Computed values

Task: estimate the DFT (PBEsol) result for rhombohedral ordered Zr$_{0.5}$Hf$_{0.5}$C (space group No. 166) (remark: without LO-TO splitting).
Answer: highest zone-center phonon 680 cm-1

Task: estimate the PET-OMat-S (machine-learned potential) result for rock-salt HfN (space group Fm-3m) (-1.5% biaxial strain in the (001) plane, other dimensions held) (remark: without LO-TO splitting).
Answer: highest zone-center phonon 517 cm-1

Task: estimate the rev-vdW-DF2 result for trigonal Br$_6$GePb (space group No. 149) (on the lattice of PbSnBr6) (remark: without LO-TO splitting).
Answer: highest zone-center phonon 203 cm-1

Task: estimate the DFT (PBEsol) result for monoclinic O$_6$Si$_2$Sn (space group No. 5) (remark: without LO-TO splitting).
Answer: highest zone-center phonon 1060 cm-1

Task: estimate the PET-OMAD-S (machine-learned potential) result for rhombohedral C$_4$GePb$_5$ (space group No. 160) (remark: without LO-TO splitting).
Answer: highest zone-center phonon 521 cm-1

Task: estimate the MACE-MPA-0 (machine-learned potential) result for rhombohedral CHfN$_4$Zr$_4$ (space group No. 160) (remark: without LO-TO splitting).
Answer: highest zone-center phonon 528 cm-1

Q: What does PET-OMat-S (machine-learned potential) give for hexagonal C$_2$SiTi (space group No. 186) (remark: without LO-TO splitting)?
A: The highest zone-center phonon is 765 cm-1.

As measured, Gd2O3 (Ia-3) has a highest zone-centre phonon of 569 cm⁻¹ (powder, Raman).
Q: What does SevenNet-0 (machine-learned potential) give for hexagonal gadolinium oxide (space group No. 164) (remark: without LO-TO splitting)?
A: The highest zone-center phonon is 453 cm-1.

Q: What does DFT (PBEsol) give for orthorhombic NbO$_4$Sb (space group No. 52) (remark: without LO-TO splitting)?
A: The highest zone-center phonon is 891 cm-1.

Experiment gives CdIn2Te4 (I-42m) a highest zone-centre phonon of 169 cm⁻¹ (infrared reflectivity).
Task: estimate the DFT (PBEsol) result for defect chalcopyrite CdIn2Te4 (space group I-4) (remark: without LO-TO splitting).
Answer: highest zone-center phonon 173 cm-1

Task: estimate the DFT-LDA result for Pb2ZrTiO4S2 (space group I4mm) (remark: without LO-TO splitting).
Answer: highest zone-center phonon 734 cm-1

In the lab, CuGaS2 (chalcopyrite, I-42d) shows a highest zone-centre phonon of 372 cm⁻¹ (Raman spectroscopy).
Q: What does DFT-LDA give for rhombohedral copper gallium sulfide (space group No. 166) (remark: without LO-TO splitting)?
A: The highest zone-center phonon is 289 cm-1.

Task: estimate the PBE+D3(BJ) result for monoclinic PtS$_4$Sn (space group No. 10) (at 2 GPa) (remark: without LO-TO splitting).
Answer: highest zone-center phonon 340 cm-1

Task: estimate the DFT (PBEsol) result for monoclinic AlInN$_8$Y$_6$ (space group No. 12) (remark: without LO-TO splitting).
Answer: highest zone-center phonon 602 cm-1

In experiments on unstrained CdTe (F-43m), the highest zone-centre phonon is 141 cm⁻¹ (Raman scattering).
Task: estimate the PET-OMAD-S+D3(BJ) (machine-learned potential) result for cadmium telluride (+1% uniaxial strain along [111], other dimensions held) (remark: without LO-TO splitting).
Answer: highest zone-center phonon 151 cm-1

Task: estimate the PET-OMAD-S (machine-learned potential) result for orthorhombic MoN$_6$Ta$_5$ (space group No. 25) (remark: without LO-TO splitting).
Answer: highest zone-center phonon 591 cm-1

Task: estimate the PET-OMat-S (machine-learned potential) result for Rb2MoCl6 (space group Fm-3m) (remark: without LO-TO splitting).
Answer: highest zone-center phonon 316 cm-1

Task: estimate the DFT (PBEsol) result for rhombohedral As$_2$BGa (space group No. 160) (remark: without LO-TO splitting).
Answer: highest zone-center phonon 638 cm-1

Q: What does SevenNet-0 (machine-learned potential) give for orthorhombic BaHf$_2$O$_6$Pb (space group No. 25) (remark: without LO-TO splitting)?
A: The highest zone-center phonon is 700 cm-1.

Q: What does PET-OMat-S (machine-learned potential) give for Ga3NPAs (space group P3m1) (remark: without LO-TO splitting)?
A: The highest zone-center phonon is 547 cm-1.

Q: What does SevenNet-l3i5 (machine-learned potential) give for Ti2PtNiSi2 (space group Pmn21) (remark: without LO-TO splitting)?
A: The highest zone-center phonon is 413 cm-1.

Q: What does r2SCAN meta-GGA give for δ-AuSn (space group P63/mmc) (+1% uniaxial strain along [11-20]) (remark: without LO-TO splitting)?
A: The highest zone-center phonon is 155 cm-1.

Q: What does PET-OMat-S (machine-learned potential) give for monoclinic Co$_2$GeNi$_2$Si (space group No. 6) (remark: without LO-TO splitting)?
A: The highest zone-center phonon is 387 cm-1.

Q: What does PET-OMat-S (machine-learned potential) give for InBN2 (space group R3m) (remark: without LO-TO splitting)?
A: The highest zone-center phonon is 1141 cm-1.